Computed values

At the DFT-PBEsol level, RuPt$_2$NiGe$_4$ (Pm) (-3% [010] uniaxial strain) shows a longest Ru bond length in the first coordination shell of 2.989 Å and a mean transverse strain ε$_{trans}$ of 1.254 %.
According to DFT-PBEsol, Ru$_2$Rh (Cmcm) (-0.8% [100] uniaxial strain) has an electronic DOS in a window of about ±0.2 eV centered on the Fermi energy of 0.854 states/eV per atom, an E$_{strained}$ − E$_{unstrained}$ of 1.385 meV/atom and a σ (uniaxial, tension positive) of -4.108 GPa.
According to WC, monoclinic HfO2 (P21/c) has a computed minimum direct band gap of 3.913 eV. Measurements on it find a smallest direct gap of 5.61 eV (monoclinic, powder, 300 K, diffuse reflectance).
According to DFT-r2SCAN, aluminum trihydride (AlH$_3$) (R$\bar{3}$c) has a minimum optical phonon frequency ω$_{min}$ at the Γ point (imaginary modes negative) of 332.2 cm⁻¹.
At the DFT (LDA) level, B20 manganese silicide shows a net spin moment of 0.39 μ_B/atom. Measurements on it find a saturation moment per atom of 0.2 μB (below Curie temperature).
According to SevenNet-l3i5 (machine-learned potential), Na$_2$KSe$_3$ (Amm2) has a B$_0$ of 21 GPa.
According to DFT (LDA), SiAs2O7 (P63/m) (on the lattice of SiP2O7) has a computed minimum direct band gap of 3.508 eV.
At the PBE+D3(BJ) level, ordered HfS$_{1.5}$Se$_{0.5}$ (Cm) shows a crystallographic density D$_x$ of 6.656 g/cc, a nearest-neighbor distance averaged over all atoms of 2.546 Å, a unit-cell parameter a of 12.43 Å, a lattice parameter b of 3.537 Å, a c-axis length of 6.126 Å and a lattice angle β of the conventional cell of 99.69 °.
At the DFT-r2SCAN level, MnPtTe2 (Pmma) (-1% uniaxial strain along [100]) (remark: doubtful: it relaxed to a cell whose proportions differ from the given one's by over 8%) shows an electronic DOS in a window of about ±0.2 eV centered on the Fermi energy of 0.559 states/eV per atom, a near-E$_F$ spin polarization of -14.92 %, a maximum atom-resolved spin moment of 4.190 μ_B, an E$_{strained}$ − E$_{unstrained}$ of 0.199 meV/atom and a σ (uniaxial, tension positive) of -0.217 GPa.
According to PBE+D3(BJ), CuZnCl$_4$ (P$\bar{4}$m2) (-0.75% biaxial strain parallel to (001)) has a volume per atom of 23.2 Å^3/atom.
At the DFT-PBEsol level, ordered Zr$_{0.125}$Ti$_{0.875}$Si (Pmmm) (+1% [100] uniaxial strain) shows a unit-cell parameter a of 4.201 Å, a lattice parameter b of 7.296 Å, a c-axis length of 7.618 Å, a crystallographic density D$_x$ of 4.630 g/cc, a nearest-neighbor distance averaged over all atoms of 2.608 Å and a minimum first-shell distance around Si of 2.574 Å.
According to DFT-PBE, a 2D slab of ordered GeS$_{1.5}$Se$_{0.5}$ (remark: doubtful) has an ionization energy of 6.05 eV.
According to DFT-PBEsol, zirconium(IV) silicate (ZrSiO$_4$) (P2) (in the unit cell of TiSiO$_4$) has an average electron effective mass of 0.84 m_e.
According to LDA (VWN), Mn2FeCo (P4/mmm) (+2% uniaxial strain along [001]) has a net spin moment of 1.71 μ_B/atom.
According to DFT-r2SCAN, HfZr3C4 (Pm-3m) has a computed band gap of 0.00 eV.
According to PET-OMat-S (machine-learned potential), barium nickel tetrafluoride (BaNiF$_4$) (Cmc2$_1$) (+0.75% [100] uniaxial strain) has an E$_{strained}$ − E$_{unstrained}$ of 0.239 meV/atom and a σ (uniaxial, tension positive) of 0.649 GPa.
According to DFT-PBE, Ni$_3$BSi (I4/mcm) has a net spin moment of 0.00 μ_B/atom.
At the DFT-PBEsol level, Ba$_2$TiSnO$_6$ (P4/mmm) (+3% biaxial strain parallel to (001)) (remark: doubtful) shows an E$_{strained}$ − E$_{unstrained}$ of 21.54 meV/atom.
At the DFT-r2SCAN level, Bi$_2$TiFeO$_6$ (Amm2) shows an average electron effective mass of 0.55 m_e.
At the r2SCAN+rVV10 level, cubic lanthanum titanium trioxide (+1.2% biaxial strain parallel to (001)) shows a volume per atom of 12.3 Å^3/atom. In the lab, unstrained LaTiO3 (Pm-3m) shows a volume of 12.05 Å³/atom (diffraction).
According to PBEsol+D3(BJ), a sheet of As2Te3 (+1.5% uniaxial strain along a shortest lattice vector, other dimensions held) has an E$_{vac}$ − E$_{CBM}$ of 4.29 eV.
At the PBE+U level, a sheet of NiCl2 shows a net spin moment of 0.67 μ_B/atom.
At the DFT (LDA) level, In3GaSe2S2 (P3m1) (-3% biaxial strain in the (0001) plane) shows a computed band gap of 0.99 eV.
According to DFT-PBE, Al5P3As2 (I-4m2) (remark: doubtful: it includes the strain energy of another functional's geometry) has an E$_{form}$ of -0.57 eV per atom.
According to WC, a 2D slab of bismuth(III) chloride (BiCl$_3$) (in the unit cell of YCl$_3$) has an E$_{vac}$ − E$_{CBM}$ of 4.22 eV.
According to DFT-PBE, Nb8AsP7 (C2) (+0.75% biaxial strain in the (001) plane) has a volume per atom of 16.4 Å^3/atom.
According to DFT-PBE, ordered Sn$_{0.4}$Ge$_{0.6}$Se (C2/m) has a mean Se-site bond distance (CN = 6) of 2.912 Å.
According to revTPSS, a 2D slab of ordered Sn$_{0.5}$Ge$_{0.5}$Se (+1% equibiaxial in-plane strain) has an average electron effective mass of 0.20 m_e.
At the DFT-PBE level, rock-salt hafnium(IV) carbide shows a volume per atom of 12.6 Å^3/atom.
According to GFN1-xTB (tight binding), Ga$_3$Al$_3$NAs$_5$ (Pmm2) (+0.8% biaxial strain parallel to (001)) has an E$_{strained}$ − E$_{unstrained}$ of 0.750 meV/atom and an average in-plane stress (tensile positive) of 0.714 GPa.
According to DFT-r2SCAN, Ru$_2$Cu$_3$Al$_5$ (P4/mmm) has a volume per atom of 13.1 Å^3/atom.
According to PET-OMat-S (machine-learned potential), Mn$_3$FePd$_3$Ni (Imm2) (-3% [100] uniaxial strain) (remark: not the ground state) has a volume per atom of 14.0 Å^3/atom.